Computed values

Tl3AsO4 (P63) was studied in HSE, where its calculated least direct gap equals 3.48 eV. epsilon-zirconium dihydride was studied in r²SCAN, where its calculated band gap equals 0.00 eV. Within r²SCAN, a (001)-oriented surface of SrCu (Pnma) is found to have a work function of 2.51 eV. LiLuO2 (I41/amd) was studied in HSE, where its calculated band gap equals 5.86 eV. LaSmThAl6 (P6mm) was studied in r²SCAN (remark: 4f moments left out), where its net moment equals 0.00 μB per atom. Within r2SCAN+rVV10, the (010) surface of NbOCl3 (Cc) is found to have an ionization potential of 8.21 eV. The (001) surface of Ce2N2Po (C2/m) was studied in r2SCAN+rVV10, where its ionization potential equals 4.39 eV. Nb3BS (Cmcm) was studied in r2SCAN+rVV10, where its net moment equals 0.00 μB per atom. microporous SiO2 (IZA code ATO) at 345 K under a pressure of 1 bar (Xe alone) was studied in VASP (PBE-D3), where its heat of adsorption equals 36.2 kJ/mol, its barrier through the crystal equals 0.641 RT and its log10 of the Henry constant in mmol/(g bar) equals 1.35. Ga-doped Ge with a doping level of 10^20.02 cm⁻³ and a growth temperature of 650 °C was studied in VASP (PBEsol with hybrid band edges), where its log10 of the holes per cm³ equals 20.02, its acceptor level equals 0.00817 eV and its log10 of the compensating charge per cm³ equals 12.25. Within r²SCAN, a (10-11)-oriented surface of AcGaGe (P3m1) is found to have a surface energy of 0.80 J/m². Experiment gives WP2 (Cmc21) a volume of 14.64 Å³/atom (diffraction). tungsten diphosphide (Cmc21) was studied in GGA-PBE, where its volume equals 14.9 Å³ per atom.